briartite (Cu2FeGeS4): calculated and measured properties

Volume
- calculated, SevenNet-0 (machine-learned potential): 18.75 Å³/atom
- calculated, DFT-PBEsol: 17.78 Å³/atom
- calculated, PET-OMat-S (machine-learned potential): 18.69 Å³/atom
- calculated, r2SCAN+U: 18.67 Å³/atom
- calculated, DFT-PBE: 18.75 Å³/atom
- calculated, DFT (r2SCAN): 18.41 Å³/atom
- lab: 18.63 Å³/atom (diffraction)

Lattice constant a
- calculated, DFT-PBEsol: 5.244 Å
- lab: 5.336 Å (polycrystal)

Density
- calculated, r2SCAN+U: 4.27 g/cm³
- calculated, DFT-PBE: 4.25 g/cm³
- calculated, DFT-PBEsol: 4.469 g/cm³
- calculated, DFT (r2SCAN): 4.33 g/cm³
- lab: 4.25 g/cm³ (tetragonal, experimental density)

Lattice constant c
- calculated, DFT-PBEsol: 10.37 Å
- lab: 10.523 Å (295 K, powder XRD)
- lab: 10.528 Å (stannite, 300 K)
- lab: 10.527 Å (tetragonal)